First-principles data

compound, symmetry, functional, G-modulus [GPa], Young's modulus (Y) [GPa], experimental value
WC-type MoN, P-6m2, r²SCAN, 182, 468, MoN (P63mc): shear modulus 190 GPa (ultrasonic sound velocities)
La2BeO4, P21/c, r²SCAN, 59, 153, -
K2C6F, P-3m1, r²SCAN, 57, 138, -
CuAuWTe4, P-42c, r²SCAN, 14, 34, -
W2TeS3, R3m, r2SCAN+rVV10, 35, 85, -
cubic SrMnO3, -, r²SCAN, 127, 313, -
MgCd4Se5, I-4, r2SCAN+rVV10, 15, 41, -
NaDy3Mn4B16, Pm, r²SCAN, 190, 429, -
chalcopyrite MgSnP2, -, r²SCAN, 29, 76, -
BaLa4Si3O13, P-3, r²SCAN, 53, 140, -
Cs4CdZnSn2, P42/m, r2SCAN+rVV10, 4, 12, -
Cu3AgP8, P21/c, GGA-PBEsol, 49, 125, -
NiMn5N5, P4/nmm, r²SCAN, 112, 281, -
omeiite (OsAs2), -, r²SCAN, 134, 322, -
NbMoN, I41md, r²SCAN, 154, 390, -
Cu3In2AlO6, P63/mcm, r2SCAN+U, 51, 137, -
Sc2Mg3N, P-3m1, r²SCAN, 26, 68, -
Na2N2O3, P-1, r2SCAN+rVV10, 16, 43, -
LiFeInWO6, P1, r2SCAN+U, 69, 180, -
Pr4Cu4O11, P2/m, r2SCAN+U, 59, 157, -
Al5Nb3O12, P63/mmc, r2SCAN+rVV10, 137, 348, -
Sc8O7N, R-3m, r²SCAN, 121, 300, -
HfTa2Nb5, R3m, r²SCAN, 42, 115, -
InGa2P3, I-4m2, r2SCAN+rVV10, 47, 119, -